Simulation summary

Crystal, Space group, System, Method, Remark, Result, lab value
orthorhombic MgSiN2, Pna21, +2.4% uniaxial strain along [100], vdW-DF-cx, -, calculated min. direct gap 4.559 eV, "MgSiN2 (Pna21): smallest direct gap 6.35 eV (film, optical transmittance)"
YSc3In2N6, #10, -, r2SCAN+SOC, -, orientationally averaged effective hole mass (harmonic average) 0.387 m0, -
VMnIrNi, #47, +1% [100] uniaxial strain, DFT-r2SCAN, doubtful, frequency of the lowest Γ-point optical mode (negative values denote imaginary frequencies) 152.2 cm⁻¹, -
Na2PtF6, #225, -, rev-vdW-DF2, -, calculated E_gap 2.6 eV, -
pyrite-type SiN2, -, (001)-plane biaxial strain: -1.2%, DFT-r2SCAN, -, calculated min. direct gap 6.358 eV, -
Ca2Cu2AsSb, #187, (10-10)-plane biaxial strain: +1.2%, MACE-MPA-0 (machine-learned potential), -, average volume per atom 22 Å³ per atom, -
PoTe3Cl4, #8, -, r2SCAN+D3(BJ)-ATM, -, average volume per atom 30 Å³ per atom, -
NbPtNi4, F-43m, -, DFT-HSE06, -, heat of formation -0.3 eV per atom, -
SrZnHgAl2, #63, -, AM05, -, average DOS within approximately ±0.4 eV of the Fermi level 0.368 states/eV per atom; ΔH_mix relative to SrZn2Al2 (I4/mmm) and SrHg2Al2 (I4/mmm) -8.865 meV atom⁻¹, -
LuTiSbO6, #149, -, DFT-r2SCAN, -, conduction-band effective mass 1.00 m0, -
BeHg3S4, #121, -, DFT-PBEsol, -, orientationally averaged effective hole mass (harmonic average) 0.163 m0; G_VRH 23.01 GPa; Young's modulus E in the Hill approximation 62.04 GPa; C11 87.79 GPa; C12 58.91 GPa, -
Si3Ge, #225, in the Ga3Ge lattice, DFT-r2SCAN, -, mean nearest-neighbour (NN) spacing 2.886 Å; avg. NN distance at the Si site (8 neighbors) 2.886 Å, -
Na3TiCo2O6, #12, -, LDA+U, -, largest local spin magnetic moment μ_spin 2.870 μ_B, -
SrCaMgPAs, Cmc21, at 1.5 GPa, DFT-r2SCAN, -, calculated min. direct gap 1.639 eV, -
hafnon (HfSiO4), -, -, DFT-HSE06, -, calculated E_gap 7.3 eV, HfSiO4 (amorphous): band gap 6.0 eV
wurtzite CdSe, #186, +1.5% [11-20] uniaxial strain, DFT-HSE06, -, calculated min. direct gap 1.533 eV, unstrained CdSe (P63mc): band gap 1.7 eV (bulk)